[r²SCAN+U] iron antimonate(010) surface (space group Cmmm): surface energy = 0.6 J/m2
[r²SCAN] In1 Mg2 Sm3 (space group P-3m1): bulk modulus = 47 GPa
[r²SCAN, for the best-conducting or the mean polarisation] Al7 Co2 Fe2 (space group I4/mmm) (remark: above a zero of ε1 at 0.48 eV that is too damped to count): energy of the lowest plasmon for the best-conducting or the mean polarisation = 19.52 eV
[r²SCAN+U] Cs2 Ni1 O2 (space group I4/mmm): computed band gap = 2.8 eV
[r²SCAN, with independent particles] C1 In2 Y6 (space group Fm-3m): film's extinction coefficient k at 365 nm = 2.00, film's refractive index n at 365 nm = 2.24
[r²SCAN+rVV10] Ni1 Sc2 Si1 (space group P21/m): formation energy = -0.7 eV/atom
[HSE06+D3] Sb2 Se2 Te1 (space group R3m) (remark: without spin-orbit coupling): computed band gap = 0.5 eV
[r²SCAN] MnOs (space group P-6m2): formation energy = 0.0 eV/atom
[linear response in r²SCAN] rhodium silicide (space group Pnma): electron-phonon coupling λ = 0.32
[DD-RSH-CAM with spin-orbit coupling] Sr2CaBN3 (space group P4/mmm): computed excess of the least direct gap over the band gap by DD-RSH-CAM = 0.01 eV
[PBEsol] indium monotelluride (space group I4/mcm): formation energy = -0.3 eV/atom; vs experiment: formation enthalpy -0.369 eV/atom (298.15 K, direct synthesis in a calorimetric bomb)
[r²SCAN] Cu3 S3 Tb1 (space group R-3): electronic permittivity = 8.94, lowest optical vibration at Γ = 73 cm⁻¹, highest vibration at Γ, with the longitudinal shift = 332 cm⁻¹, mean frequency of the polar vibrations = 163 cm⁻¹
[r²SCAN] Gd1 Pb1(210) surface (space group P4/mmm): work function = 3.3 eV
[HSE06] spinel zinc gallate (space group Fd-3m): volume = 10 Å³/atom
[r²SCAN] Al1 C1 Ta3(010) surface (space group Cmcm): surface energy = 2.6 J/m2
[r²SCAN] Sr4Zr3O10 (space group Pbca), (001) surface: surface energy = 0.8 J/m2
[r²SCAN] Ga1 N1 O2 Zn2 (space group Cmc21): electronic permittivity by r2SCAN = 4.70
[r²SCAN+rVV10] Ba3 In1 Na1 (space group Cmcm): highest plasma frequency of any direction = 1.65 eV
[r²SCAN+U] vanadyl selenite (space group P21/c): shear modulus = 34 GPa, Young's modulus = 87 GPa
[phonons alone in PBEsol, with the spins held in order, at 300 K] dicobalt boride (space group I4/mcm): phonon-limited mean free path of electrons at 300 K = 8.5 nm, phonon-limited resistivity at 300 K = 15.22 μΩ cm; vs experiment: resistivity 33 μΩ cm (298 K)
[Meep, on r²SCAN+U+rVV10 with the gap of HSE06] Li2 Mn2 O7 Si2 (space group Ama2), gap: HSE06, wavelength: 248, period: 100, width: 30, height: 150: wire-grid extinction ratio at 248 nm = 0.6 dB, wire-grid transmittance at 248 nm = 96 %
[r²SCAN, with independent particles] Ru1 Tm1 (space group Pm-3m): film's extinction coefficient k at 193 nm = 2.15, film's refractive index n at 193 nm = 1.38, thickness for an optical density of 3 at 193 nm = 51 nm
[G0W0 with spin-orbit coupling] Ge1 O8 Zr3 (space group I-42m): computed band gap = 6.2 eV
[HSE06] Ag1 Al1 Cd2 S4 (space group Pmn21): computed least direct gap = 2.62 eV